Calculated properties

Task: estimate the PBE+U result for SrTlVO4 (P212121).
Answer: E_form -2.52 eV/atom

Task: estimate the PET-OMat-S+D3(BJ) (machine-learned potential) result for AlB2N2P (Cm) (-1% isotropic strain within the (001) plane).
Answer: volume 10.9 Å3/atom

Q: What does r²SCAN give for Li3Fe3TiO8 (R-3m)?
A: The largest on-site spin moment is 4.100 Bohr magnetons.

Task: estimate the GGA-PBE result for In2GaAlN4 (Cm).
Answer: volume 13.5 Å3/atom

Q: What does MACE-MPA-0 (machine-learned potential) give for Na2Au (I4/mcm)?
A: The E_form is -0.29 eV/atom.

Q: What does r²SCAN give for TiVSi2 (Pmmm) ([100], [010] shear strain component = +3.6%)?
A: The mean nearest-neighbour (NN) spacing is 2.503 Å, the distance from vanadium to the closest atom in its first coordination shell is 2.503 Å and the distance from vanadium to the furthest atom in its first coordination sphere is 2.815 Å.

In experiments on AlSb (F-43m), the volume is 28.86 Å³/atom (diffraction).
Q: What does GGA-PBEsol give for wurtzite AlSb?
A: The volume is 29.3 Å3/atom.

In experiments on unstrained AlAs (zincblende, F-43m), the electronic permittivity is 8.16.
Q: What does GGA-PBEsol give for zinc-blende AlAs (F-43m) (+2.25% biaxial strain parallel to (001), zero out-of-plane strain)?
A: The minimum optical phonon frequency ω_min at the Γ point (imaginary modes negative) is 334.4 cm-1 and the average electronic part of the relative permittivity is 9.918.

Task: estimate the CHGNet 0.3.0 (machine-learned potential) result for CoPtAl2 (P4/mmm) (+1% isotropic strain within the (001) plane).
Answer: volume 13.2 Å3/atom

Task: estimate the PET-OMat-S (machine-learned potential) result for HfTiO4 (Pc) (-2.4% isotropic strain within the (001) plane).
Answer: volume 10.8 Å3/atom

Task: estimate the GGA-PBE result for WP (F-43m).
Answer: E_form 0.57 eV/atom

Q: What does r²SCAN give for A15 V3Sn (Pm-3n) (+1% biaxial strain in the (001) plane)?
A: The DOS within ~0.2 eV of EF is 1.278 states/eV per atom.